Q: What does rev-vdW-DF2 give for CdSiS [P3m1, no. 156]?
A: The volume is 22 Å³/atom.

Q: What does GGA-PBEsol give for hexagonal epsilon-niobium(III) nitride (pressure: 1.5 GPa, input structure: P63/mmc)?
A: The volume is 11 Å³/atom.
In the lab, NbN (Fm-3m) at ambient pressure shows a volume of 10.47 Å³/atom (diffraction).

Task: estimate the MACE-MPA-0 (machine-learned potential) result for intermetallic Nb$_6$MoMn [Pmmm, no. 47].
Answer: volume 17 Å³/atom

Task: estimate the r²SCAN result for intermetallic Mn$_2$Fe$_2$Pt$_3$ [Cm, no. 8] (same cell size and shape as Mn$_2$Fe$_2$Co$_3$).
Answer: net magnetic moment 1.8 μB/atom